Benchmark for C4H9FNO3P (P212121)

Volume
- calculated, r2SCAN+rVV10: 8.28 Å³/atom
- measured: 8.62 Å³/atom (298 K, diffraction)